First-principles data

Within DFT-PBEsol, β1-NiZn is found to have a lattice parameter a of 2.669 Å, a length of lattice vector c of 3.228 Å, a mass per unit volume of 8.960 g cm⁻³, an average nearest-neighbor distance of 2.483 Å, a minimum first-shell coordination distance d_min of Ni of 2.483 Å and a first-shell Ni bond distance (max.) of 2.669 Å. Measurements on NiZn (P4/mmm) find a = 2.73, c = 3.19 Å (L1_0).

HfZrSnS6 [P3m1] (+1% biaxial strain in the (0001) plane) was studied in PBE+D3(BJ), where its lattice parameter a equals 3.669 Å, its length of lattice vector c equals 17.16 Å, its mass per unit volume equals 4.819 g cm⁻³, its average nearest-neighbor distance equals 2.566 Å, its minimum first-shell coordination distance d_min of Zr equals 2.562 Å and its first-shell Zr bond distance (max.) equals 2.563 Å.

Within DFT-r2SCAN, Nb3VO8 [Cmmm] (-2% uniaxial strain along [010]) (remark: not the ground state) is found to have a lattice parameter a of 6.692 Å, a b-axis length of 6.632 Å, a length of lattice vector c of 6.129 Å, a mass per unit volume of 5.588 g cm⁻³, an average nearest-neighbor distance of 1.985 Å and a minimum first-shell coordination distance d_min of O of 1.943 Å.

TiSi2O6 [C2, #5] was studied in DFT-PBEsol, where its lattice parameter a equals 9.385 Å, its b-axis length equals 4.960 Å, its length of lattice vector c equals 5.680 Å, its mass per unit volume equals 2.513 g cm⁻³, its average nearest-neighbor distance equals 1.642 Å and its angle β between the conventional lattice vectors a and c equals 91.36 °.

Sc3CoB2C2 [Imm2, #44] ((010) plane strained biaxially by -1%) was studied in DFT-PBEsol, where its lattice parameter a equals 3.443 Å, its b-axis length equals 4.455 Å, its length of lattice vector c equals 12.01 Å, its mass per unit volume equals 4.316 g cm⁻³, its average nearest-neighbor distance equals 1.905 Å and its minimum first-shell coordination distance d_min of Co equals 2.057 Å.

Within DFT-PBEsol, vacancy-ordered double perovskite cesium zirconium chloride is found to have a lattice parameter a of 10.41 Å, a mass per unit volume of 3.352 g cm⁻³ and an average nearest-neighbor distance of 2.733 Å. As measured, it has a = 10.407 Å (cubic) and a density of 3.33 g/cm³ (cubic).

ordered MoSe1.5Te0.5 [P3m1, #156] was studied in PBE+D3(BJ), where its lattice parameter a equals 3.328 Å, its length of lattice vector c equals 12.95 Å, its mass per unit volume equals 7.441 g cm⁻³ and its average nearest-neighbor distance equals 2.560 Å.

Within DFT-PBEsol, strontium dialuminate [C2/c, #15] (-3.6% [100] uniaxial strain) is found to have a lattice parameter a of 12.62 Å, a b-axis length of 9.135 Å, a length of lattice vector c of 5.578 Å, a mass per unit volume of 3.296 g cm⁻³, an average nearest-neighbor distance of 1.810 Å and a minimum first-shell coordination distance d_min of O of 1.731 Å. In the lab, SrAl4O7 (C2/c) shows a = 13.039, b = 9.011, c = 5.536 Å (crystal structure refinement, on the paper's own axes). In the lab, SrAl4O7 (β, orthorhombic, Cmme) shows a density of 4.84 g/cm³ (single crystal, X-ray density, phase prepared at high pressure).

MnFePtNi9 [P3m1, #156] was studied in DFT-PBE, where its lattice parameter a equals 5.082 Å, its length of lattice vector c equals 6.229 Å, its mass per unit volume equals 9.940 g cm⁻³ and its average nearest-neighbor distance equals 2.502 Å.

Within rev-vdW-DF2, ordered W0.5Mo0.5SeTe [P-6m2, #187] is found to have a lattice parameter a of 3.412 Å, a length of lattice vector c of 13.62 Å, a mass per unit volume of 8.378 g cm⁻³ and an average nearest-neighbor distance of 2.640 Å.

Within DFT-PBEsol, LiBSe2 [Cm, #8] is found to have a lattice parameter a of 7.717 Å, a b-axis length of 3.327 Å, a length of lattice vector c of 6.184 Å, a mass per unit volume of 3.801 g cm⁻³, an average nearest-neighbor distance of 2.076 Å and an angle β between the conventional lattice vectors a and c of 104.8 °.

Within PBE+D3(BJ), Mo2S3Se [P3m1] (+1.5% biaxial strain in the (0001) plane) is found to have a lattice parameter a of 3.226 Å, a length of lattice vector c of 12.17 Å, a mass per unit volume of 5.556 g cm⁻³, an average nearest-neighbor distance of 2.432 Å, a minimum first-shell coordination distance d_min of Se of 2.526 Å and a first-shell Se bond distance (max.) of 2.526 Å.

Within DFT-PBEsol, Al8O8TeSe3 [C2/m] (at 2.5 GPa) is found to have a lattice parameter a of 10.05 Å, a b-axis length of 10.06 Å, a length of lattice vector c of 6.466 Å, a mass per unit volume of 3.911 g cm⁻³, an average nearest-neighbor distance of 1.980 Å and a minimum first-shell coordination distance d_min of O of 1.900 Å.

ZrSiC2 [P3m1, #156] (under 3 GPa) was studied in DFT-PBEsol, where its lattice parameter a equals 3.277 Å, its length of lattice vector c equals 38.90 Å, its mass per unit volume equals 4.605 g cm⁻³, its average nearest-neighbor distance equals 1.974 Å, its minimum first-shell coordination distance d_min of Si equals 1.840 Å and its first-shell Si bond distance (max.) equals 1.979 Å.

Within DFT-PBEsol, tetragonal rutile tin dioxide ((001) plane strained biaxially by +2.4%) is found to have a lattice parameter a of 4.887 Å, a length of lattice vector c of 3.167 Å, a mass per unit volume of 6.616 g cm⁻³, an average nearest-neighbor distance of 2.072 Å, a minimum first-shell coordination distance d_min of O of 2.072 Å and a first-shell O bond distance (max.) of 2.119 Å. In experiments on unstrained SnO2 (P42/mnm), the density is 6.99 g/cm³. In experiments on unstrained SnO2 (tetragonal, P42/mnm), a = 4.738, c = 3.187 Å.

Within DFT-PBEsol, GeSiO4 [C2/m] (at 6 GPa) is found to have a lattice parameter a of 8.536 Å, a b-axis length of 5.545 Å, a length of lattice vector c of 8.567 Å, a mass per unit volume of 5.396 g cm⁻³, an average nearest-neighbor distance of 1.798 Å and a minimum first-shell coordination distance d_min of O of 1.756 Å.

ordered Ge1.5Si1.5N4 [C2, #5] (-3% [001] uniaxial strain) was studied in DFT-PBEsol, where its lattice parameter a equals 9.314 Å, its b-axis length equals 6.729 Å, its length of lattice vector c equals 6.405 Å, its mass per unit volume equals 4.703 g cm⁻³, its average nearest-neighbor distance equals 1.763 Å and its minimum first-shell coordination distance d_min of N equals 1.730 Å.

manganese(II) chloride [C2/m, #12] ((001) plane strained biaxially by -1.2%) was studied in rVV10, where its lattice parameter a equals 6.306 Å, its b-axis length equals 3.649 Å, its length of lattice vector c equals 6.198 Å, its mass per unit volume equals 3.116 g cm⁻³, its average nearest-neighbor distance equals 2.538 Å and its minimum first-shell coordination distance d_min of Cl equals 2.538 Å. In experiments on unstrained MnCl2 (scacchite, R-3m), the density is 2.98 g/cm³ (specific gravity).

Within DFT-PBE, CdMn2Te3 [P3m1, #156] (-2% [0001] uniaxial strain) is found to have a lattice parameter a of 4.218 Å, a length of lattice vector c of 19.75 Å, a mass per unit volume of 6.604 g cm⁻³, an average nearest-neighbor distance of 2.922 Å, a minimum first-shell coordination distance d_min of Cd of 3.025 Å and a first-shell Cd bond distance (max.) of 3.068 Å.

Within DFT-PBEsol, SrTi2ZrO6 [P4/mmm, #123] is found to have a lattice parameter a of 3.859 Å, a length of lattice vector c of 7.649 Å, a mass per unit volume of 5.402 g cm⁻³, an average nearest-neighbor distance of 2.060 Å, a minimum first-shell coordination distance d_min of Sr of 2.729 Å and a first-shell Sr bond distance (max.) of 2.864 Å.

Within PBE+D3(BJ), zirconium ditelluride [P-3m1, #164] ((0001) plane strained biaxially by +2.25%) is found to have a lattice parameter a of 3.963 Å, a length of lattice vector c of 6.472 Å, a mass per unit volume of 6.536 g cm⁻³, an average nearest-neighbor distance of 2.901 Å, a minimum first-shell coordination distance d_min of Te of 2.901 Å and a first-shell Te bond distance (max.) of 2.901 Å. Experimentally, unstrained ZrTe2 (P-3m1) has a density of 6.38 g/cm³. Experimentally, unstrained ZrTe2 (octahedral, P-3m1) has a = 3.95, c = 6.63 Å (metal-rich sample).

Within DFT-PBEsol, NiAs-type molybdenum mononitride (+1% [0001] uniaxial strain) is found to have a lattice parameter a of 2.888 Å, a length of lattice vector c of 5.490 Å, a mass per unit volume of 9.209 g cm⁻³, an average nearest-neighbor distance of 2.160 Å, a minimum first-shell coordination distance d_min of N of 2.160 Å and a first-shell N bond distance (max.) of 2.160 Å. When unstrained MoN (hexagonal) is measured, the density is 9.2 g/cm³ (298 K).

Within DFT-PBEsol, lanthanum oxyselenide [P-3m1, #164] is found to have a lattice parameter a of 4.046 Å, a length of lattice vector c of 7.093 Å, a mass per unit volume of 6.421 g cm⁻³, an average nearest-neighbor distance of 2.531 Å, a minimum first-shell coordination distance d_min of Se of 3.102 Å and a first-shell Se bond distance (max.) of 3.102 Å. Measurements on it find a = 4.07, c = 7.124 Å (hexagonal La2O3 type).

aluminum arsenide was studied in DFT-PBEsol, where its lattice parameter a equals 5.685 Å, its mass per unit volume equals 3.684 g cm⁻³, its average nearest-neighbor distance equals 2.462 Å and its minimum nearest-neighbour distance for Al equals 2.462 Å. In the lab, it shows a = 5.661 Å (zincblende, 298 K) and a density of 3.76 g/cm³ (cubic, 300 K).

Within DFT-PBE, Ti6AlSiC4 [P-6m2, #187] (under 4 GPa) is found to have a lattice parameter a of 3.055 Å, a length of lattice vector c of 18.03 Å, a mass per unit volume of 4.446 g cm⁻³, an average nearest-neighbor distance of 2.206 Å, a minimum first-shell coordination distance d_min of Ti of 2.067 Å and a first-shell Ti bond distance (max.) of 2.188 Å. Experiment gives Ti3Si0.5Al0.5C2 (alloy, P63/mmc) at ambient pressure a density of 4.35 g/cm³ (polycrystal, 298 K).

Within DFT-PBE, Ba2SrO3 [P-3m1, #164] (under 2 GPa) is found to have a lattice parameter a of 3.837 Å, a length of lattice vector c of 9.436 Å, a mass per unit volume of 5.663 g cm⁻³, an average nearest-neighbor distance of 2.699 Å, a minimum first-shell coordination distance d_min of O of 2.642 Å and a first-shell O bond distance (max.) of 2.756 Å.

Within DFT-r2SCAN, Ge3SeTe2 [C2/m, #12] (under 2 GPa) is found to have a lattice parameter a of 7.095 Å, a b-axis length of 12.29 Å, a length of lattice vector c of 7.083 Å, a mass per unit volume of 6.299 g cm⁻³, an average nearest-neighbor distance of 2.852 Å and a minimum first-shell coordination distance d_min of Se of 2.820 Å.

Within PBE+U, Rb5FeO4 [Pmn21, #31] is found to have a lattice parameter a of 8.744 Å, a b-axis length of 7.437 Å and a length of lattice vector c of 7.188 Å.

BaSrTi2O6 [Imm2] was studied in DFT-PBEsol, where its lattice parameter a equals 5.582 Å, its b-axis length equals 7.854 Å, its length of lattice vector c equals 5.593 Å, its mass per unit volume equals 5.644 g cm⁻³ and its average nearest-neighbor distance equals 2.070 Å.

TiTa [Cmmm, #65] was studied in DFT-PBE, where its lattice parameter a equals 3.277 Å, its b-axis length equals 4.643 Å, its length of lattice vector c equals 4.645 Å, its mass per unit volume equals 10.75 g cm⁻³, its average nearest-neighbor distance equals 2.841 Å and its minimum first-shell coordination distance d_min of Ta equals 2.841 Å.

ordered In0.5Ga0.5Sb [P3m1, #156] (-1% [11-20] uniaxial strain) was studied in DFT-PBEsol, where its lattice parameter a equals 4.454 Å, its length of lattice vector c equals 7.365 Å, its mass per unit volume equals 5.655 g cm⁻³, its average nearest-neighbor distance equals 2.694 Å, its minimum first-shell coordination distance d_min of Sb equals 2.656 Å and its first-shell Sb bond distance (max.) equals 2.821 Å.

Within DFT-r2SCAN, silver tetrafluoroaurate [I4/mcm, #140] is found to have a lattice parameter a of 5.703 Å, a mass per unit volume of 7.221 g cm⁻³, a minimum first-shell coordination distance d_min of Ag of 2.485 Å and a first-shell Ag bond distance (max.) of 2.485 Å. Experiment gives AgAuF4 (I4/mcm) a = 5.791, c = 10.817 Å (diffraction).